First-principles data

r2SCAN meta-GGA predicts that germanium-site niobium in rutile GeO₂ [P4₂/mnm] (1 of 16 replaced) has an a-axis lattice constant of 4.427 Å, a c-axis length of 2.901 Å, a mean distance between the dopant and its 6 nearest neighbours of 2.007 Å and a volume change per atom of 1.832 %.

rev-vdW-DF2 predicts that CuSbSTe [C2/m] has an a-axis lattice constant of 7.135 Å, a b lattice parameter of 4.132 Å, a c-axis length of 13.51 Å, a mass density of 5.845 g cm⁻³, an average nearest-neighbor distance of 2.639 Å and an average nearest-neighbor distance around S (CN = 3) of 2.686 Å.

r2SCAN meta-GGA gives a substitutional gallium atom in hcp Ru (1 of 36 replaced) an a-axis lattice constant of 2.703 Å, a c-axis length of 4.274 Å, a mean distance between the dopant and its 12 nearest neighbours of 2.707 Å and a volume change per atom of 0.213 %.

DFT (PBEsol) gives BaLaTe2 [R3m] an a-axis lattice constant of 4.538 Å and a c-axis length of 24.65 Å.

r2SCAN meta-GGA gives sulfur-site phosphorus (site 3 of 3) in Ba₂HgS₃ [Pnma] (8.33% P doping) an a-axis lattice constant of 9.004 Å, a b lattice parameter of 4.384 Å, a c-axis length of 17.44 Å, a d_avg (doped site to nearest atom) of 2.460 Å and a volume change per atom of 0.715 %.

r2SCAN meta-GGA predicts that Nb3Pd [Pm-3n] has an a-axis lattice constant of 5.174 Å.

r2SCAN meta-GGA gives CsK₂Sb [Fm3̄m] an a-axis lattice constant of 8.646 Å. As measured, it has a = 8.61 Å (DO3 type, cubic).

HSE06 hybrid DFT gives PbHgZn₂Te₄ [Pmm2] an a-axis lattice constant of 4.517 Å, a b lattice parameter of 9.202 Å and a c-axis length of 6.691 Å.

r2SCAN meta-GGA gives oxygen-site chlorine (site 1 of 3) in SrNb₂O₆ [C2/m] (1 of 18 replaced) an a-axis lattice constant of 10.16 Å, a b lattice parameter of 3.892 Å, a c-axis length of 7.823 Å, a d_avg (doped site to nearest atom) of 2.467 Å and a volume change per atom of 4.601 %.

r2SCAN meta-GGA gives Ta substituting for Ca (site 2 of 3) in Ca2MgAg3 [P-3m1] (1 in 12) an a-axis lattice constant of 5.014 Å, a c-axis length of 12.29 Å, a mean distance between the dopant and its 8 nearest neighbours of 2.792 Å and a volume change per atom of -2.191 %.

HSE06 hybrid DFT predicts that Cs₂PdHgCl₆ [I4/mmm] has an a-axis lattice constant of 7.583 Å, a c-axis length of 11.08 Å, a mass density of 4.093 g cm⁻³, an average nearest-neighbor distance of 2.616 Å and a shortest interatomic distance d_min of 2.314 Å. In the lab, it shows a = 7.432, c = 10.874 Å (diffraction).

r2SCAN meta-GGA predicts that AgInTe2 [P21] has an a-axis lattice constant of 7.903 Å, a b lattice parameter of 7.548 Å, a c-axis length of 9.187 Å, a mass density of 5.792 g cm⁻³, an average nearest-neighbor distance of 2.774 Å and a β (conventional cell) of 90.19 deg. In the lab, AgInTe2 (chalcopyrite, I-42d) shows a density of 6.12 g/cm³ (X-ray).

r2SCAN+D3(BJ) predicts that Hf3TiS7Se [Cm] has an a-axis lattice constant of 13.35 Å, a b lattice parameter of 3.596 Å and a c-axis length of 12.43 Å.

r2SCAN meta-GGA predicts that niobium-site hafnium in CrTi₂NbN₄ [P2/m] (1 of 4 replaced) has an a-axis lattice constant of 5.206 Å, a b lattice parameter of 3.033 Å, a c-axis length of 5.258 Å, a mean distance between the dopant and its 6 nearest neighbours of 2.171 Å and a volume change per atom of 0.809 %.

r2SCAN meta-GGA gives gallium-site tin in In₂GaTe₃ [P3̄m1] (1 of 4 replaced) an a-axis lattice constant of 4.366 Å, a c-axis length of 10.67 Å, a mean distance between the dopant and its 6 nearest neighbours of 3.115 Å and a volume change per atom of 2.230 %.

r2SCAN meta-GGA gives Cs₂ZrO₃ [Cmcm] an a-axis lattice constant of 11.36 Å, a b lattice parameter of 7.721 Å and a c-axis length of 5.955 Å.

r2SCAN meta-GGA gives indium-site cadmium in Ni₃In [P6₃/mmc] (1 of 6 replaced) an a-axis lattice constant of 5.290 Å, a c-axis length of 4.180 Å, a mean distance between the dopant and its 12 nearest neighbours of 2.650 Å and a volume change per atom of 0.008 %.

rVV10 predicts that 1T-VSe₂ has an a-axis lattice constant of 3.416 Å, a c-axis length of 6.180 Å, a mass density of 5.554 g cm⁻³, an average nearest-neighbor distance of 2.520 Å and an average nearest-neighbor distance around Se (CN = 3) of 2.520 Å. Experimentally, it has a = 3.352 Å.

HSE06 hybrid DFT gives Se substituting for O in a sheet of LaOAt (1 in 8) an a-axis lattice constant of 4.269 Å, an out-of-plane distance between the outermost atoms of 6.546 Å, a mean distance between the dopant and its 4 nearest neighbours of 2.716 Å and a relative change in area per atom of 4.745 %.

r2SCAN meta-GGA gives Ni6In2C [Fm-3m] an a-axis lattice constant of 7.519 Å, a mass density of 9.278 g cm⁻³, an average nearest-neighbor distance of 2.066 Å and a shortest interatomic distance d_min of 1.897 Å.

r2SCAN meta-GGA predicts that phosphorus-site antimony (site 2 of 4) in RuSi₄P₄ [P1] (1 of 16 replaced) has an a-axis lattice constant of 4.990 Å, a b lattice parameter of 5.699 Å, a c-axis length of 6.218 Å, a mean distance between the dopant and its 4 nearest neighbours of 2.536 Å and a volume change per atom of 2.127 %.

r2SCAN meta-GGA gives Pb substituting for In in Y3Rh2AgIn3 [P-62m] (11.1% Pb) an a-axis lattice constant of 7.682 Å, a c-axis length of 3.851 Å, a mean distance between the dopant and its 4 nearest neighbours of 2.880 Å and a volume change per atom of 0.470 %.

r2SCAN meta-GGA gives Ti₅V₃Al₂N₆ [P3m1] an a-axis lattice constant of 2.958 Å.

r2SCAN meta-GGA gives tantalum-site yttrium in rhombohedral double perovskite Ba₂BiTaO₆ (1 of 4 replaced) an a-axis lattice constant of 6.101 Å, a c-axis length of 14.79 Å, a mean distance between the dopant and its 6 nearest neighbours of 2.203 Å and a volume change per atom of 0.748 %.

r2SCAN+D3(BJ) gives tellurium-site selenium (site 2 of 3) in HfPd₂Te₆ [P3̄m1] (1 of 24 replaced) an a-axis lattice constant of 4.004 Å, a c-axis length of 17.32 Å, a mean distance between the dopant and its 3 nearest neighbours of 2.588 Å and a volume change per atom of -0.883 %.

r2SCAN meta-GGA gives Ba₂ZrRuO₆ [I4/mmm] an a-axis lattice constant of 5.795 Å and a c-axis length of 8.194 Å.

DFT (PBEsol) predicts that LaZn2Al2 [I4/mmm] has an a-axis lattice constant of 4.214 Å and a c-axis length of 10.87 Å. Experimentally, LaZn2Al2 (I4/mmm) has a = 4.292, c = 11.015 Å (diffraction).

r2SCAN meta-GGA gives Hf₂Ru₆C [Fm3̄m] an a-axis lattice constant of 7.965 Å, a mass density of 12.82 g cm⁻³, an average nearest-neighbor distance of 2.217 Å and an average nearest-neighbor distance around Hf (CN = 12) of 2.817 Å.

r2SCAN meta-GGA gives iron-site indium (next to 4 Fe and 4 Ga) in D03 Fe₃Ga (1 of 24 replaced) an a-axis lattice constant of 5.845 Å, a mean distance between the dopant and its 8 nearest neighbours of 2.661 Å and a volume change per atom of 2.619 %.

r2SCAN meta-GGA predicts that W₂RuB₂ [P4/mbm] has an a-axis lattice constant of 5.568 Å and a c-axis length of 3.611 Å.

r2SCAN meta-GGA gives zirconium-site hafnium in SrZrTeO₆ [P312] (1 of 6 replaced) an a-axis lattice constant of 5.408 Å, a c-axis length of 5.278 Å, a mean distance between the dopant and its 6 nearest neighbours of 2.089 Å and a volume change per atom of -0.120 %.

DFT (PBEsol) predicts that CoSn₂ [I4/mcm] has an a-axis lattice constant of 6.278 Å, a c-axis length of 5.401 Å, a mass density of 9.248 g cm⁻³, an average nearest-neighbor distance of 2.701 Å and a shortest interatomic distance d_min of 2.700 Å. In experiments on CoSn2 (I4/mcm), a = 6.365, c = 5.457 Å (diffraction).